Calculated properties

At the r2SCAN+rVV10 level, RbLi2InBr6 (R-3, No. 148) shows a calculated minimum direct energy gap of 3.53 eV.
At the HSE level, NaTlBr2 (R-3m, No. 166) shows a calculated minimum direct energy gap of 3.85 eV, a calculated band gap with SOC of 3.34 eV and a calculated SOC-corrected minimum direct gap of 3.66 eV.
At the r²SCAN level, RbHgPdF6 (C2, No. 5) shows a calculated minimum direct energy gap of 1.40 eV and a calculated band gap with SOC of 1.37 eV.
At the HSE level, TlCaTiCl6 (C2/c, No. 15) shows a calculated minimum direct energy gap of 2.65 eV and a calculated band gap with SOC of 2.61 eV.
According to HSE, Sr2MgS3 (Pnma, No. 62) has a calculated minimum direct energy gap of 3.55 eV and a calculated band gap with SOC of 3.54 eV.
At the HSE level, ZnInGaTe4 (I-4) shows a calculated minimum direct energy gap of 1.87 eV, a calculated band gap with SOC of 1.56 eV and a calculated SOC-corrected minimum direct gap of 1.56 eV.
According to HSE, Ba3MnS5 (I4/mcm, No. 140) has a calculated minimum direct energy gap of 1.04 eV.
According to HSE, Rb2SnCl6 (Fm-3m, No. 225) has a calculated minimum direct energy gap of 3.80 eV, a calculated band gap with SOC of 3.77 eV and a calculated SOC-corrected minimum direct gap of 3.77 eV. As measured, it has an optical gap of 4.42 eV (powder, diffuse reflectance).
At the HSE level, CrPaSi2O8 (I-4m2, No. 119) shows a calculated minimum direct energy gap of 3.09 eV and a calculated band gap with SOC of 3.00 eV.
According to r²SCAN, RbK2CoH6 (Fm-3m, No. 225) has a calculated minimum direct energy gap of 2.65 eV.
At the HSE level, HoPS4 (I41/acd, No. 142) (remark: 4f levels left out) shows a calculated minimum direct energy gap of 3.23 eV.
According to HSE, Rb2SeBr4Cl2 (I4/mmm) has a calculated minimum direct energy gap of 2.85 eV and a calculated band gap with SOC of 2.38 eV.
According to HSE, Rb2Ho2PaSe6 (C2/m) (remark: 4f levels left out) has a calculated minimum direct energy gap of 2.12 eV.
At the HSE level, Tl3CuCd2F9 (C2/m, No. 12) shows a calculated minimum direct energy gap of 4.24 eV and a calculated band gap with SOC of 4.11 eV.
At the r2SCAN+rVV10 level, Rb3P2Br9 (P-3m1) shows a calculated minimum direct energy gap of 1.59 eV.
According to HSE, Li3Nd3W2O12 (Ia-3d, No. 230) (remark: 4f levels left out) has a calculated minimum direct energy gap of 4.81 eV, a calculated band gap with SOC of 4.74 eV and a calculated SOC-corrected minimum direct gap of 4.75 eV.
According to HSE, C13H12O2 (P-1, No. 2) has a calculated minimum direct energy gap of 2.61 eV and a calculated band gap with SOC of 2.61 eV.
According to HSE, Rb2LiBiF6 (Fm-3m, No. 225) has a calculated minimum direct energy gap of 6.74 eV, a calculated band gap with SOC of 5.07 eV and a calculated SOC-corrected minimum direct gap of 5.54 eV.
According to HSE, CaCu2(P2O7)2 (P-1) has a calculated minimum direct energy gap of 2.24 eV and a calculated band gap with SOC of 2.16 eV.
According to HSE, Rb2KLuBr6 (Fm-3m, No. 225) has a calculated minimum direct energy gap of 5.22 eV and a calculated band gap with SOC of 5.13 eV.
According to HSE, Rb3Tm2SbTe6 (C2/m) (remark: 4f levels left out) has a calculated minimum direct energy gap of 2.62 eV.
According to r²SCAN, LiCa2CuH6 (Fm-3m) has a calculated minimum direct energy gap of 0.48 eV.
According to HSE, BaTi2TeO8 (C2/m, No. 12) has a calculated minimum direct energy gap of 5.15 eV, a calculated band gap with SOC of 4.94 eV and a calculated SOC-corrected minimum direct gap of 5.15 eV.
According to HSE, C28H24N2S2 (P-1, No. 2) has a calculated minimum direct energy gap of 2.93 eV and a calculated band gap with SOC of 2.73 eV.
According to HSE, Cd4MnSeS4 (I-4, No. 82) has a calculated minimum direct energy gap of 2.22 eV.
At the HSE level, LiCmPo2 (R-3m) shows a calculated minimum direct energy gap of 1.61 eV.
At the HSE level, Cs2CdZnCl6 (Fm-3m, No. 225) shows a calculated minimum direct energy gap of 3.13 eV and a calculated band gap with SOC of 3.12 eV.
According to HSE, K3PaTa2O9 (P-3m1, No. 164) has a calculated minimum direct energy gap of 4.54 eV, a calculated band gap with SOC of 4.21 eV and a calculated SOC-corrected minimum direct gap of 4.28 eV.
According to r2SCAN+U, NaLi2NpO4 (I-4m2, No. 119) has a calculated minimum direct energy gap of 2.12 eV and a calculated band gap with SOC of 1.91 eV.
According to HSE, Ag2CrF8 (P-1, No. 2) has a calculated minimum direct energy gap of 1.94 eV.
At the HSE level, CaZrTeO6 (P312, No. 149) shows a calculated minimum direct energy gap of 4.76 eV, a calculated band gap with SOC of 4.57 eV and a calculated SOC-corrected minimum direct gap of 4.76 eV.
According to HSE, Rb4I2BrCl (P2/m, No. 10) has a calculated minimum direct energy gap of 4.85 eV, a calculated band gap with SOC of 4.53 eV and a calculated SOC-corrected minimum direct gap of 4.53 eV.